Simulation summary

## Sb2SeTe2 in R3m, sheet, 2 layers
HSEsol results
calculated Eg (direct): 0.569 eV
measured: bulk Sb2SeTe2 (alloy, R-3m): band gap = 0.42 eV (98 K, FTIR)

## BiSbSeTe2 in R3m, sheet, 2 layers
PBE+D3(BJ) results
calculated Eg (direct): 0.467 eV

## LaLuO3 in P3m1
HSE06@PBE results
calculated Eg (direct): 6.300 eV
measured: LaLuO3 (perovskite, Pnma): optical gap = 5.6 eV

## RbNaLi₂O₂ (rubidium sodium lithium oxide) in Pmn2₁, (100) face, 3.4 Å thick
HSE06@PBE results
calculated Eg (direct): 2.864 eV

## LiBiI₄ (lithium bismuth iodide) in Imma, (110) face, 12.5 Å thick
HSE06 results
remark: doubtful: differences from other cells or methods may come from unequal k-meshes, smearings or other settings
calculated Eg (direct): 2.787 eV

## tetragonal MgF₂
LDA results
calculated Eg (direct): 6.758 eV
measured: band gap = 12.4 eV (reflectance)

## zinc-blende CdTe in F-43m, (110) surface, 11.7 Å film
PBEsol results
calculated Eg (direct): 1.179 eV
measured: bulk CdTe (zinc blende, F-43m): band gap = 1.5 eV

## BaHCl in P4/nmm, (100) face, 4.3 Å thick
HSE06@PBE results
calculated Eg (direct): 5.105 eV

## CdHgS2 in P3m1, (11-20) surface, 4.2 Å film
HSE06@PBE results
calculated Eg (direct): 2.781 eV

## HfTiO₄ (hafnium titanium oxide) in P4̄2₁m
PBEsol results
calculated Eg (direct): 2.489 eV

## AgNO2 in Imm2, sheet, 2 layers
HSE06@PBE results
calculated Eg (direct): 3.208 eV

## NaAgO (sodium silver oxide) in F4̄3m, (110) face, 4.0 Å thick
HSEsol results
calculated Eg (direct): 2.639 eV

## NaSnN (sodium tin nitride) in P6₃mc, (112̄0) face, 10.0 Å thick
r2SCAN results
calculated Eg (direct): 0.871 eV

## SnGeSb₄Te₈ in P2/m, sheet, 2 ML
HSE06@PBE results
calculated Eg (direct): 0.620 eV

## 2H-WTe2 in P63/mmc, sheet, 3 layers
optB86b-vdW results
calculated Eg (direct): 1.053 eV

## SnSi3CGe3 in Cm, (010) surface, 3.8 Å film
rev-vdW-DF2 results
calculated Eg (direct): 0.845 eV